Calculated properties

| compound | symmetry | system | functional | remark | result | lab value |
|---|---|---|---|---|---|---|
| CoNi (10-10) | R-3m | thickness t = 3.5 Å | GGA-PBEsol | - | density of states within about 0.2 eV of the Fermi energy 1.388 states/eV per atom; spin polarisation near the Fermi level -76.76 %; largest local magnetic moment (spin contribution) 1.873 μB | - |
| CoCuO4 (100) | Cmmm | thickness t = 6.0 Å | revPBE | doubtful: the run may have ended in a false, metastable or unconverged electronic or spin state | density of states within about 0.2 eV of the Fermi energy 0.793 states/eV per atom; spin polarisation near the Fermi level 30.88 %; largest local magnetic moment (spin contribution) 1.167 μB | - |
| AlGaN2 | P3m1 | - | GGA-PBEsol | doubtful: the cell and its end members may not have kept one structure | ΔH_mix relative to AlN (P63mc) and GaN (P63mc) 7.910 meV per atom | - |
| RbCd4As3 | R-3m | (11-20) surface, 11.2 Å film | GGA-PBE | - | density of states within about 0.2 eV of the Fermi energy 0.064 states/eV per atom | - |
| B3 AlP (110) | - | thickness t = 13.6 Å | HSE06@PBE | - | calculated band gap 1.8 eV | bulk AlP (F-43m): band gap = 2.45 eV (300 K, indirect) |
| Sn3PbS4 | Pm-3m | - | GGA-PBE | doubtful: the cell and its end members may not have kept one structure | ΔH_mix relative to PbS (Fm-3m) and SnS (Fm-3m) 5.756 meV per atom | - |
| VWN2 (100) | Imm2 | thickness t = 9.8 Å | BLYP | - | work function φ 4.2 eV | - |
| gamma-Si3N4 | - | neutral V_Si defect (4-fold site), 28-atom simulation cell, Si-rich chemical potentials | GGA-PBE | doubtful: the cell, or its vacuum, may be too small for this result | energy of formation 9.2 eV | - |
| AuAg3In | Cm | - | SevenNet-l3i5 (machine-learned potential) | - | cell volume per atom 19 Å³/atom | - |
| In2GaAs3 (010) | Cc | thickness t = 19.0 Å | r²SCAN | - | calculated band gap 0.8 eV | - |
| CdMnTi2O6 | Pc | Ga_Cd defect, 1/4 substitution | GGA-PBEsol | not the ground state | lattice constant a 5.187 Å; lattice constant b 5.302 Å; c lattice constant 9.155 Å; average distance from the dopant site to its 8 nearest neighbors 2.353 Å; atomic volume change ΔΩ/Ω_0 -1.625 % | - |
| FeCoPtNi | Pm | - | r²SCAN | - | magnetic moment 1.5 Bohr magnetons per atom | FeCoPtNi (alloy, Fm-3m): saturation moment per atom = 1.452 μB (50 K, isothermal magnetization) |
| NbAs2 (110) | C2/m | thickness t = 9.3 Å | GGA-PBE | doubtful: it includes the strain energy of another functional's geometry | surface energy γ 1.2 J m⁻² | - |
| B1 ScN (001) | - | thickness t = 11.2 Å | PET-OMat-S (machine-learned potential) | - | surface energy γ 1.2 J m⁻² | - |
| PbSiN2 | P3m1 | sheet, 1 layer | PBE+D3(BJ) | - | average nearest-neighbor distance 1.892 Å; out-of-plane distance between the outermost atoms 3.507 Å; lattice constant a 3.126 Å | - |
| Mn2CoNi (110) | P4/mmm | thickness t = 4.0 Å | MACE-MPA-0 (machine-learned potential) | - | surface energy γ 1.7 J m⁻² | - |